Simulation summary

PBE predicts that the (11-20) surface plane of Pb2SSe (R-3m) (8.5 Å thick) has an ionization energy of 4.59 eV. PBE+D3(BJ) gives the (0001) surface plane of bismuth oxide (R-3c) (6.9 Å thick) an ionization energy of 3.97 eV. When the (110) surface of ZnTe (F-43m) is measured, the ionisation energy is 5.76 eV ((110) face). LDA+U gives the (110) surface plane of zinc telluride (10.7 Å thick) an ionization energy of 5.49 eV. r2SCAN gives a sheet of Ge4H an ionization energy of 4.58 eV. PBE gives the (010) surface plane of SnGeSiN4 (P21/m) (4.7 Å thick) an ionization energy of 5.84 eV. r2SCAN predicts that the (11-20) surface plane of sodium bismuth fluoride (R-3m) (6.0 Å thick) has an ionization energy of 6.45 eV. As measured, Bi2Te3 (R-3m) has an ionisation energy of 5.3 eV (photoemission threshold). HSE06@PBE predicts that a free-standing 2D crystal of bismuth telluride (R-3m) (3 ML) has an ionization energy of 5.02 eV. r2SCAN+D3(BJ) gives the (010) surface plane of InGaAlAs3 (Imm2) (4.2 Å thick) an ionization energy of 5.42 eV.